Ba2MgSi2O7 (P-421m): theory against experiment

### Lattice constant a
| source | value | notes |
|---|---|---|
| HSE | 8.212 Å | calculated |
| lab | 8.204 Å | single crystal, single-crystal X-ray diffraction |

### Lattice constant c
| source | value | notes |
|---|---|---|
| HSE | 5.426 Å | calculated |
| lab | 5.406 Å | single crystal, single-crystal X-ray diffraction |